Compound	Space group	Case	Functional	Remark	Magnetic moment [Bohr magnetons per atom]	experiment
FeAsF6	#148	-	r2SCAN	not the ground state	0.62	-
MnInAl2	I4/mmm	-	r2SCAN	-	0.79	-
Mn2CoAl	F-43m	+3% shear strain between [110] and [001]	HSE06	doubtful: the run may have ended in a false, metastable or unconverged electronic or spin state	2.12	unstrained Mn2CoAl (F-43m): saturation moment per atom = 0.515 μB (polycrystal, 5 K, SQUID VSM magnetisation)
2H-VTe2	-	-	r2SCAN+D3(BJ)	-	0.33	-
NiPdF6	#148	[0001]–[11-20] shear strain: +0.75%	HSE06	-	0.25	unstrained NiPdF6 (LiSbF6 type, R-3): saturation moment per atom = 0.177 μB (4.2 K, magnetization vs 1/H)
LiMn3S4F2	P-3m1	+1% uniaxial strain along [11-20]	r2SCAN	-	1.20	-
D019 GaFe3	#194	biaxial ε∥ = -1.6%, (10-10) plane	optB86b-vdW	-	1.53	-
Pt2NiV	#123	-	PBEsol	-	0.27	-
Ga2Fe	#47	-	PBEsol	-	0.00	-
Ruddlesden-Popper Fe2Sr3O6	#139	[001]–[110] shear strain: +3%	PBEsol	not the ground state	0.76	-
Co2Rb3CsO4	#38	-	PBEsol	-	0.60	-
ScYNiSiO6	#146	-	PBEsol	-	0.20	-